Computed values

gas-phase reaction GaMe2(NEt2) → GaMe2 + NEt2 / a collision-limit estimate on r²SCAN-D4//PBE0-D3(BJ) (remark: not checked against measurements) / log10 of the upper limit to the high-pressure-limit rate constant (s⁻¹) at 200 °C -13.9 / log10 of the upper limit to the high-pressure-limit rate constant (s⁻¹) at 300 °C -8.0 / log10 of the upper limit to the high-pressure-limit rate constant (s⁻¹) at 400 °C -3.9
niobium cobalt phosphide (Nb₄CoP) (P4/mcc, no. 124) / DFT (r2SCAN) / lattice parameter a 6.120 Å / c-axis lattice parameter 5.002 Å; vs expt.: a = 6.118, c = 4.996 Å (diffraction)
clean W(110), HfCl4 adsorbed on a full inhibitor layer of 1,2,4-triazole (bound by triazole → C2H3N3*; 2.7 per nm²), less one molecule per cell,, 1.48 nm² surface unit cell, gas-phase pressure of 10 Pa / transition-state theory on rev-vdW-DF2//r²SCAN+rVV10 (remark: not checked against measurements; with estimated vibrations) / log10(equilibrium coverage) of the molecularly adsorbed species at 250 °C, as a fraction of sites and with reactions neglected 0.0
gaseous CuCl(CO)⁻, doublet, anion of: carbonylchlorocopper / ωB97X-D3(BJ) / ω_1 (harmonic, 6 modes in ascending order) 84 cm⁻¹ / ω_2 (harmonic, 6 modes in ascending order) 89 cm⁻¹ / ω_3 (harmonic, 6 modes in ascending order) 178 cm⁻¹ / ω_4 (harmonic, 6 modes in ascending order) 305 cm⁻¹ / ω_5 (harmonic, 6 modes in ascending order) 433 cm⁻¹ / ω_6 (harmonic, 6 modes in ascending order) 1857 cm⁻¹
amorphous InGaZnO4 (cooled at 3 K/ps), O atom (neighbours Ga at 1.87 Å (which has 4 O), In at 2.13 Å (5 O), Zn at 2.15 Å (5 O), In at 2.55 Å (6 O); 3.91 Å from the defect) at interstitial H (charge -1; as H on metal; nearest metals Zn at 1.6 Å, Zn at 1.8 Å, Ga at 3.0 Å, Zn at 3.4 Å and Zn at 3.4 Å) / r²SCAN ΔSCF (remark: not checked against measurements; a learned potential made the glass; usually not the lowest form at this charge; includes a lasting rearrangement of the glass; without the cell's charged background, about 0.2 eV higher per unit of positive charge) / O 1s core-level binding energy shift relative to the O average in the defect-free film -0.17 eV
an isolated pair of neutral Co and Au atoms, lowest electronic state found, relative to the separate atoms / scalar-relativistic Hartree-Fock (remark: not checked against measurements) / two-body interaction energy at 1.4 Å separation 31.30 eV / two-body interaction energy at 1.5 Å separation 20.72 eV / two-body interaction energy at 1.6 Å separation 13.45 eV / two-body interaction energy at 1.8 Å separation 5.082 eV / two-body interaction energy at 2 Å separation 1.447 eV / two-body interaction energy at 2.2 Å separation -0.067 eV
GaMe3 adsorbed on bare Si(100), with buckled dimers (p(2×2)), coverage 0.85 per nm², reacted: split into GaC2H6 (on Si) and CH3 (on Si), 1 Ga-C bond opened / rev-vdW-DF2//r²SCAN+rVV10 (remark: the same calculation in r2SCAN+rVV10 missed its lab check; other products may be lower) / reactive adsorption energy relative to the gas-phase molecule (negative = exothermic) -2.67 eV
OH-terminated amorphous HfO₂ (6.7 OH nm⁻²), (cyclopentadienyl)tris(dimethylamido)hafnium adsorbed on a full inhibitor layer of butylphosphonic acid (bound by BuPO3H2 + OH* → PC4H10O3* + H2O; 3.3 per nm²), less one molecule per cell,, 1.19 nm² surface unit cell, gas-phase pressure of 10 Pa / transition-state theory on optB88-vdW//r²SCAN+rVV10 (remark: not checked against measurements; one patch of a glass that a learned potential made; with estimated vibrations) / log10(equilibrium coverage) of the molecularly adsorbed species at 250 °C, as a fraction of sites and with reactions neglected -1.7
the reaction IrH(PF3)2* → Ir(PF3)2* + H* on Si-terminated IrSi(011) (axes b < a < c) / optB88-vdW//rev-vdW-DF2 (remark: this method puts whole depositions too far uphill) / ΔE of reaction with adsorbates at infinite separation -0.13 eV
(2×2) phase of fcc-site O on Ir(111) at 1/4 ML coverage, C atom (bonded to 3 H and Si; C-Si 1.90 Å) of intact adsorbed SiMe4, adsorbed at an areal density of 0.98/nm² / PBEsol ΔSCF on r²SCAN+rVV10 geometries (remark: its lab check passed, but had no case like this) / C 1s binding energy (referenced to the Fermi level, calibrated to one measured line) 283.15 eV
zinc-blende gallium phosphide, V_Ga-Hᵢ associate, most favourable atomic arrangement for each defect charge / hybrid DFT (HSE06) (remark: not checked against measurements) / relaxation volume (charge state -2, electron reservoir at the VBM) -6.8 Å^3 / defect relaxation volume in charge state -2 at EF = E_CBM -0.5 Å^3 / change in formation energy per unit tensile biaxial strain in the (001) plane for charge state -2 with the Fermi level at the valence band maximum 42 meV/% / lowest slope of formation energy vs. tensile strain among defect orientations, uniaxial stress along [110], charge -2, Fermi level at the valence band maximum 12 meV/% / max. dE_f/dε over orientations (uniaxial stress ∥ [110], tensile ε > 0, q = -2, EF = E_VBM) 29 meV/%
polar orthorhombic (Pca21) ZrO2 with Cr on 12.5% of the cation sites and compensating vacancies on 3.12% of the O sites, stress-free, one quasi-random Zr28Cr4O62 cell, uniform polarization reversal through the tetragonal structure / DFT (r2SCAN) (remark: the same calculation in r2SCAN+rVV10 missed its lab check; the tetragonal structure is distorted; real films switch at far lower fields) / intrinsic coercive field for forward switching, from the steepest slope of the energy path 33.5 MV/cm / theoretical intrinsic coercivity from the steepest slope of the polarization-reversal path, backward 30.6 MV/cm